Calculated properties

According to GGA-PBEsol, magnesium metagermanate (space group R32) has a volume of 9.7 Å³ per atom. In experiments on MgGeO3 (C2/c), the volume is 10.88 Å³/atom (293 K, diffraction).

At the GGA-PBEsol level, V₅Pd (space group Cmmm) shows a volume of 13.2 Å³ per atom.

At the PET-MAD-S 1.6 (machine-learned potential) level, Nb₂RuMo (space group C2/m) shows a volume of 16.2 Å³ per atom.

According to rMS-RPBEl, Mg₆AgSn (space group P4/mmm) (constrained to the Mg₆InSn lattice) has a density of states within about 0.2 eV of the Fermi level of 0.376 states/eV per atom.

At the GW (G0W0@HSE06) level, silver indium sulfide (space group P4̄m2) shows a calculated band gap of 1.56 eV. In experiments on AgInS2 (chalcopyrite, I-42d), the band gap is 1.87 eV (direct).

According to PET-OMAD-S (machine-learned potential), InGa₃BNP₄ (space group Cm) has a shear modulus (Hill average) of 53.13 GPa, a Young's modulus (Hill average) of 134.3 GPa, a highest zone-centre vibration of the computed cell of 861.7 cm⁻¹, an energy of mixing from Ga4BNP4 and In4BNP4 in the Cm structure of 13.83 meV/atom, a Poisson's ratio (Hill average) of 0.264 and a longitudinal speed of sound in a polycrystal of 6.011 km/s.

At the r²SCAN+rVV10 level, tritin tetroxide (space group P2₁/c) (-1% [001] uniaxial strain) shows a lowest optical phonon at the zone centre (negative if imaginary) of 76.35 cm⁻¹.

According to MACE-MPA-0+D3(BJ) (machine-learned potential), Ca₂SrCl₆ (space group P6̄2m) (remark: doubtful: the cell is unstable against strain in DFT) has an elastic constant C11 of 1.69 GPa, an elastic constant C12 of 108.9 GPa, an elastic constant C13 of 29.64 GPa, an elastic constant C33 of 53.07 GPa and an elastic constant C44 of 23.25 GPa.

According to HSE, B2 CoFe (remark: without LO-TO splitting) has a highest zone-center phonon frequency of 276 cm⁻¹.

At the MACE-MPA-0 (machine-learned potential) level, Nb₅Mn (space group Cmmm) shows a bulk modulus of 171 GPa.

At the GGA-PBEsol level, SrCuSeF (space group P4/nmm) (+1% [110] uniaxial strain) shows a lowest optical phonon at the zone centre (negative if imaginary) of 43.83 cm⁻¹.

At the r²SCAN level, CaYRh₄ (space group F4̄3m) shows a density of 8.527 g/cm³, a mean distance to the nearest neighbour of 2.802 Å, a lattice constant a of 7.496 Å and a mean distance from Rh to its 6 nearest neighbours of 2.650 Å.

At the HSE level, V₆MoRh (space group Cmmm) shows a density of states within about 0.2 eV of the Fermi level of 0.609 states/eV per atom.

According to SevenNet-0 (machine-learned potential), ScInAl2N4 (space group P-4m2) (at 2.5 GPa) (remark: without LO-TO splitting) has a highest zone-center phonon frequency of 714 cm⁻¹.

At the HSE level, yttrium pyrogermanate (space group C2/m) ((001) biaxial strain, ε = +1%) (remark: without LO-TO splitting) shows a highest zone-center phonon frequency of 966 cm⁻¹.

At the PET-MAD-S 1.6 (machine-learned potential) level, famatinite-type Cu₃AsSe₄ (remark: without LO-TO splitting) shows a highest zone-center phonon frequency of 220 cm⁻¹.